Simulation summary

- KMnO2 (space group C2/m, no. 12): DFT (PBEsol) cell volume per atom 13.0 Å3/atom
- Ca2FGe2 (space group C2/m, no. 12): r2SCAN meta-GGA cell volume per atom 21.1 Å3/atom
- Ho2NiPt7 (space group Pm, no. 6): r2SCAN meta-GGA cell volume per atom 16.7 Å3/atom
- Cu4Rb2Se3 (space group Fmmm, no. 69): r²SCAN+rVV10 cell volume per atom 27.4 Å3/atom
- LaRhTe (space group F-43m, no. 216): DFT (PBE) cell volume per atom 25.8 Å3/atom
- TlCr5Te8 (space group C2/m): r²SCAN+rVV10 cell volume per atom 26.5 Å3/atom
- Ho2OsGa6 (space group Fm-3m): r2SCAN meta-GGA cell volume per atom 18.2 Å3/atom
- Li2TiSiO5 (lithium titanosilicate) (space group P-1, no. 2): r2SCAN meta-GGA cell volume per atom 10.7 Å3/atom
- LiO4VY (space group Pbcm, no. 57): r²SCAN+U cell volume per atom 11.0 Å3/atom
- B4LiRu4 (space group P42/n, no. 86), no spin: r2SCAN meta-GGA cell volume per atom 11.8 Å3/atom
- HfGeS (space group P4/nmm): DFT (PBE) cell volume per atom 17.6 Å3/atom [observed: volume 17.25 Å³/atom (diffraction)]
- SrNiTeO6 (space group R3): r²SCAN+U cell volume per atom 13.9 Å3/atom